Computed values

Calculations on wurtzite GaSb (P63mc) with PET-MAD-S 1.6 (machine-learned potential) yield an energy of formation of -0.2 eV per atom. As measured, GaSb (F-43m) has a formation enthalpy of -41.9 kJ/mol.
With PET-OMat-S (machine-learned potential), we obtain for In2GaAl2P5 (R3m) an energy of formation of -0.4 eV per atom.
Calculations on the indium copper oxide In3Cu5O4 (#3) with r2SCAN (remark: doubtful: it includes the strain energy of another functional's geometry) yield an energy of formation of -0.5 eV per atom.
Calculations on the platinum vanadium silicide PtVSi (#194) with PBEsol yield an energy of formation of -0.6 eV per atom.
With SevenNet-0 (machine-learned potential), we obtain for MgGeTi2O6 (#146) an energy of formation of -2.6 eV per atom.
With AM05, we obtain for TaNbW2 (P2/m) (remark: doubtful: it includes the strain energy of another functional's geometry) an energy of formation of -0.1 eV per atom.
Calculations on the scandium indium nitride Sc5InN6 (#12) with BLYP (remark: doubtful: it includes the strain energy of another functional's geometry) yield an energy of formation of -1.5 eV per atom.
Calculations on Si6Sn5Ge (#8) with PBE yield an energy of formation of 0.1 eV per atom.
Calculations on AgAlSeS (#24) with WC (remark: doubtful: it includes the strain energy of another functional's geometry) yield an energy of formation of -0.7 eV per atom.
With PBE, we obtain for ordered Ta0.75Nb0.25C (#221) an energy of formation of -0.6 eV per atom.
With rSCAN, we obtain for SnSiO4 (P321) (remark: doubtful: it includes the strain energy of another functional's geometry) an energy of formation of -2.2 eV per atom.
Calculations on CoNiAsP (#25) with PBE yield an energy of formation of -0.3 eV per atom.
Calculations on Ru2NiPt3Al6 (Cm) with PET-OMat-S (machine-learned potential) yield an energy of formation of -0.9 eV per atom.
With LDA, we obtain for PbCdTe2 (R-3m) an energy of formation of -0.3 eV per atom.
Calculations on YSc2InN4 (I-4m2) with PBEsol yield an energy of formation of -1.4 eV per atom.
Calculations on W2MoSiGe5 (#5) with PBEsol yield an energy of formation of -0.1 eV per atom.
Calculations on the Li-Ag compound Li2Ag (#160) with PBE yield an energy of formation of -0.1 eV per atom.
Calculations on bismuth arsenate (#88) with SevenNet-0 (machine-learned potential) yield an energy of formation of -1.3 eV per atom. Measurements on BiAsO4 (phase not stated) find a formation enthalpy of -795.21 kJ/mol (298.15 K).
With r²SCAN+rVV10, we obtain for Mg2HgZnO4 (Amm2) an energy of formation of -1.9 eV per atom.
With r2SCAN, we obtain for K3NaTeSeO8 (#156) an energy of formation of -1.5 eV per atom.
Calculations on the titanium chromium antimonide TiCrSb2 (#164) with PBEsol yield an energy of formation of -0.2 eV per atom.
With MACE-MPA-0 (machine-learned potential), we obtain for the tin zinc oxide SnZn3O4 (#8) an energy of formation of -1.4 eV per atom.
With r²SCAN+D3(BJ)-ATM, we obtain for ordered HgTe0.75Se0.25 (#215) an energy of formation of -0.2 eV per atom.
Calculations on ordered PtGe0.5Si0.5 (#11) with PBEsol yield an energy of formation of -0.6 eV per atom.